Calculated properties

- FeRu2 (space group I4/mmm): GAM volume 13 Å³/atom
- YMg2AsO6 (space group #146), ordered R3 structure with 54% unlike-atom pairs: HSE06 volume 11 Å³/atom
- Al6CoFeMn4 (space group #38): HSE06 (remark: doubtful) volume 14 Å³/atom
- Ni2LaO4 (space group #88): rMS-RPBEl density of states within about 0.4 eV of the Fermi level 0.414 states/eV per atom, spin polarisation near the Fermi level -49.03 %, largest spin moment on one atom 0.495 μB
- AgGdOSe (space group #129): HSE06 largest spin moment on one atom 6.850 μB
- GaNiMo4S8 (space group #216): MACE-MPA-0 (machine-learned potential) lowest optical phonon at the zone centre (negative if imaginary) 98.58 cm⁻¹
- SnSiO3 (space group #160): BLYP+D3(BJ) (remark: doubtful) transverse speed of sound in a polycrystal 4.447 km/s, elastic Debye temperature 675.4 K
- Al2In4Sb3As3 (space group #115), -1.2% (001) biaxial strain: PBEsol calculated band gap 0.0 eV
- PtCoSi2 (space group #26): SevenNet-l3i5 (machine-learned potential) bulk modulus 168 GPa
- 2H delafossite GaCuO2, uniaxial [0001] strain of +2%: LDA (VWN) calculated smallest direct gap 1.516 eV [measured: GaCuO2 (Pna21): optical gap = 1.47 eV (at an unstated temperature, by diffuse reflectance, on a powder)]
- AgK5O2Se (space group #123), lattice fixed to that of K5AgO2Po: HISS bulk modulus 19 GPa
- C2H3P (space group #36): HSE06+BSE binding energy of the lowest direct exciton 2.554 eV, energy of the lowest bright exciton 3.937 eV
- IrBa2O4 (space group #139), -0.8% (100) biaxial strain: PBEsol volume 15 Å³/atom
- Pb2CGe (space group R3m), -0.75% uniaxial strain along [0001]: r2SCAN density of states within about 0.2 eV of the Fermi level 0.216 states/eV per atom, mean Fermi velocity 5.565 10⁵ m/s, energy relative to the unstrained cell 0.452 meV/atom, uniaxial stress, positive in tension -0.720 GPa
- CaBeO2 (space group #122), +1% (001) biaxial strain: vdW-DF3-opt1 energy relative to the unstrained cell 1.561 meV/atom, mean in-plane stress, positive in tension 2.644 GPa
- C11H12FIN4O3 (space group #1), P = 2 GPa: r²SCAN+D3(BJ) (remark: doubtful: two programs disagree under rVV10) electron effective mass 1.60 m_e
- Cd2HgZn2Te5 (space group I-4m2): evGW0@r²SCAN calculated band gap 1.6 eV
- Pd3Ta (space group #59): PBEsol density of states within about 0.2 eV of the Fermi level 0.533 states/eV per atom, shear modulus (Hill average) 82.95 GPa, Young's modulus (Hill average) 222.8 GPa, Poisson's ratio (Hill average) 0.343, longitudinal speed of sound in a polycrystal 4.997 km/s, transverse speed of sound in a polycrystal 2.444 km/s
- TaCo4Al3 (space group I4/mmm): PBEsol magnetic moment 0.3 μB/atom
- PbSnAlLiO6 (space group #146): PBEsol volume 11 Å³/atom
- Cr2Cu2Pb2TeS5 (space group #6): SCAN+rVV10 magnetic moment 0.5 μB/atom
- Cu5Ni3 (space group Cmmm): r2SCAN formation energy 0.1 eV/atom
- SnLiNaTeO6 (space group #146): r2SCAN formation energy -1.7 eV/atom
- MnFe2Ni8 (space group C2/m): r2SCAN density of states within about 0.4 eV of the Fermi level 0.744 states/eV per atom, spin polarisation near the Fermi level -59.84 %, largest spin moment on one atom 3.546 μB
- Ge3Se2S (space group #38), +1.6% (001) biaxial strain, out-of-plane dimension fixed: r²SCAN-L density of states within about 0.2 eV of the Fermi level 0.061 states/eV per atom
- AlMoVGe3 (space group #8): HSE06 (remark: doubtful: it includes the strain energy of another functional's geometry) formation energy -0.2 eV/atom
- SnPt5Sb (space group #123), P = 3 GPa: HSE06 density of states within about 0.2 eV of the Fermi level 0.290 states/eV per atom
- C7H5Br2NO2 (space group P-1), +2% uniaxial strain along [010], other dimensions held: rVV10 (remark: doubtful) electron effective mass 5.83 m_e
- BiCuS2 (space group #122): PBEsol volume 24 Å³/atom [measured: BiCuS2 (Pnma): volume = 21.81 Å³/atom (diffraction)]
- Ti2Ag5 (space group R-3m): MS-PBEl density of states within about 0.2 eV of the Fermi level 0.554 states/eV per atom
- CuHfF6 (space group #148): PBEsol+DMFT largest lasting moment of a d shell in the paramagnet 0.960 μB, largest instantaneous moment of a d shell 0.982 μB
- Nb4RuAlC2 (space group P-6m2): SCAN density of states within about 0.2 eV of the Fermi level 0.445 states/eV per atom